Task: estimate the MACE-MPA-0 (machine-learned potential) result for AlGaIn2O6 in R3 (uniaxial strain ε = +0.75% along [0001]).
Answer: V/N 11 Å3/atom

Task: estimate the DFT-r2SCAN result for hcp Pb.
Answer: DOS within ~0.2 eV of EF 0.539 states/eV per atom

Task: estimate the HSE06@PBE result for MgO6Sn5 in P4mm.
Answer: computed smallest valence-to-conduction band gap at the same k-point 2.131 eV

Task: estimate the DFT-PBEsol result for rock-salt HfN in Fm-3m.
Answer: elastic stiffness constant C44 123.2 GPa, Poisson's ratio (Voigt–Reuss–Hill average) 0.257, longitudinal sound velocity vl (polycrystalline) 6.073 km s⁻¹, isotropic aggregate VS 3.473 km s⁻¹ and Debye temperature from elastic constants 511.7 K
In experiments on HfN (Fm-3m), the C44 is 150 GPa (295 K, neutron scattering), the Poisson's ratio is 0.25 (cubic) and the Debye temperature is 291 K (NaCl type, 298 K, diffraction, X-ray Debye-Waller factors).

Task: estimate the DFT-PBEsol result for CaF2-type NiSi2 (-3% [110] uniaxial strain, lateral dimensions fixed).
Answer: mean nearest-neighbor separation 2.300 Å, shortest Si–X distance (X in the first shell) 2.300 Å and first-shell Si bond distance (max.) 2.322 Å

Task: estimate the Stillinger-Weber (force field) result for Cd3SSe3Zn in Pm ((001) plane strained biaxially by +1.6%).
Answer: E(ε) − E(0) 4.657 meV/atom and average in-plane stress (tensile positive) 1.804 GPa

Task: estimate the DFT-PBEsol result for AuPt in R-3m (+1.6% biaxial strain in (0001), no Poisson relaxation).
Answer: mean nearest-neighbor separation 2.862 Å, shortest Au–X distance (X in the first shell) 2.862 Å and first-shell Au bond distance (max.) 2.866 Å

Task: estimate the DFT-PBE result for BiO4V in P-4m2 (at 20 gigapascals).
Answer: electronic DOS g(EF) 0.811 states/eV per atom

Task: estimate the rSCAN result for HfN4TiZr2 in Pmm2 (remark: doubtful: it includes the strain energy of another functional's geometry).
Answer: enthalpy of formation -2.0 eV/atom

Q: What does WC give for rocksalt SSr in Fm-3m (uniaxial strain ε = +2% along [001]) (remark: without LO-TO splitting)?
A: The highest optical phonon frequency at Γ is 197 cm^-1.
When unstrained SSr (Fm-3m) is measured, the zone-centre TO phonon is 185 cm⁻¹.

Q: What does DFT-PBEsol give for GaInO3 in R-3 ((0001) plane strained biaxially by -1.6%)?
A: The computed bandgap energy is 1.8 eV.
When unstrained GaInO3 (β-Ga2O3 type, C2/m) is measured, the band gap is 3.3 eV (approximate).

Q: What does DFT-PBEsol give for La2MnO6Si in P4/mmm?
A: The a-axis lattice constant is 3.744 Å, the c-axis lattice parameter is 7.843 Å, the crystal density is 6.899 g cm⁻³ and the mean nearest-neighbor separation is 1.981 Å.

Q: What does MACE-MPA-0 (machine-learned potential) give for ordered SnS1.75Se0.25 in R3m?
A: The V/N is 24 Å3/atom.

Task: estimate the DFT-PBEsol result for VMn2Hf in Fm-3m.
Answer: elastic stiffness constant C12 109.8 GPa, elastic stiffness constant C44 50.03 GPa, maximum local spin moment 0.483 μB, Poisson's ratio (Voigt–Reuss–Hill average) 0.332, longitudinal sound velocity vl (polycrystalline) 5.323 km s⁻¹ and isotropic aggregate VS 2.667 km s⁻¹

Task: estimate the PET-MAD-S 1.6 (machine-learned potential) result for Co2CuGaO4 in C2/m (+2.4% biaxial strain in (100), no Poisson relaxation).
Answer: E(ε) − E(0) 13.72 meV/atom and average in-plane stress (tensile positive) 8.517 GPa

Q: What does r2SCANh give for O6PbSrTi2 in Imm2?
A: The computed smallest valence-to-conduction band gap at the same k-point is 3.449 eV.